In₂GaAlP₄ [Cm] was studied in r2SCAN, where its m_e* equals 0.15 m₀.
MgZn₂O₃ [Cm] was studied in MACE-MPA-0+D3(BJ) (machine-learned potential), where its cell volume per atom equals 12.0 Å³ per atom.
ScInGa₂O₆ [P3m1] (under biaxial strain of +1% in the (0001) plane) was studied in GW (G0W0 from PBE), where its calculated VBM–CBM gap equals 3.19 eV.
Within r2SCAN, PbZnSeTe [R3m] is found to have a m_e* of 0.44 m₀.
Within PBEsol, NiFeCr₄S₈ [F-43m] (remark: not the ground state) is found to have a net magnetic moment μ of 0.87 μB per atom.
Within MS2, B2 LaHg is found to have an electronic DOS in a window of about ±0.2 eV centered on the Fermi energy of 1.399 states/eV per atom and an average electron speed at the Fermi level of 3.264 10⁵ m/s.
Within PBE, MnP-type NiSi [Pnma] is found to have a unit-cell parameter a of 5.143 Å, a b-axis lattice constant of 3.391 Å, a cell length c of 5.602 Å, a crystallographic density D_x of 5.899 g/cm^3, an average distance from each atom to its closest neighbor of 2.287 Å and a d_min(Ni–first shell) of 2.287 Å. In experiments on it, a = 5.18, b = 3.34, c = 5.62 Å (diffraction, on the paper's own axes) and the density is 5.99 g/cm³.
Within HSE06@PBE, Ge2N2O [Cmc21] is found to have a calculated VBM–CBM gap of 4.29 eV.
Within PBEsol, In₂GaAlO₆ [P-6m2] (under biaxial strain of +1% in the (0001) plane) is found to have a calculated minimum direct band gap of 2.034 eV.
SrMgTe₄ [P2₁/c] was studied in PBE, where its modulus of rigidity (Hill average) equals 11.64 GPa and its Young's modulus (Voigt–Reuss–Hill average) equals 31.00 GPa.
Within PBEsol, Al₈P₃As₅ [R3m] (under biaxial strain of +1% in the (0001) plane) is found to have a hole effective mass (harmonic mean over directions) of 0.314 m₀, a strain energy of 2.211 meV/atom and a half-trace of the in-plane stress tensor (compression negative) of 1.637 GPa.
Within PET-MAD-S 1.6 (machine-learned potential), AuInTe₂ [I4/mcm] (remark: doubtful: it relaxed to a cell whose proportions differ from the given one's by over 8%) is found to have a cell volume per atom of 27.4 Å³ per atom.
Within MACE-MPA-0 (machine-learned potential), YSc₂In₃N₆ [Cm] (under biaxial strain of +2.4% in the (001) plane) is found to have a cell volume per atom of 13.2 Å³ per atom.
Within rSCAN, Pt₂ZnAg [P4/mmm] is found to have a calculated VBM–CBM gap of 0.00 eV.
Within PBEsol, AgCuAl₄ [Cmmm] is found to have a cell volume per atom of 17.4 Å³ per atom.
RbScHf₂O₆ [Amm2] (at a pressure of 7.5 GPa) was studied in r2SCAN, where its largest Hf–ligand distance in the first coordination shell equals 2.121 Å and its relative volume change equals -4.460 %.